Computed values

compound; symmetry; case; functional; volume [Å³/atom]; lab value
ZnCd3S4; Cm; -; PET-OMat-S (machine-learned potential); 24.6; -
CsCl-type cobalt aluminide; -; -; PET-MAD-S 1.6 (machine-learned potential); 11.2; -
ordered W0.75Mo0.25Se0.5Te1.5; Pm; (001) plane strained biaxially by -1.5%; r2SCAN+D3(BJ); 24.2; -
Na2ZnSi2O6; Fdd2; -; PET-OMat-S+D3(BJ) (machine-learned potential); 12.9; volume 12.87 Å³/atom (diffraction)
La2NiInSb4; P-4m2; -; PET-OMat-S (machine-learned potential); 26.3; -
Na6GeS; P-6m2; -; DFT-PBEsol; 25.2; -
rock-salt barium monoxide; Fm-3m; pressurized to 2 GPa; rigid-ion Morse (force field); 20.1; -
Hf3W3Al2C4; P3m1; -; vdW-DF-cx; 13.4; -
strontium zirconium oxide; Cmcm; -; SevenNet-l3i5 (machine-learned potential); 14.4; SrZrO3 (Pnma): volume 13.79 Å³/atom (diffraction)
Fe3Pt6Ni2Ag; C2/m; -2.4% biaxial strain in the (010) plane; SevenNet-0 (machine-learned potential); 14.0; -
MnCo4Ni3; P-4m2; (100) plane strained biaxially by +1.5%; PET-OMat-S (machine-learned potential); 11.2; -
Ni2Sn; P63/mmc; -; DFT (r2SCAN); 13.6; -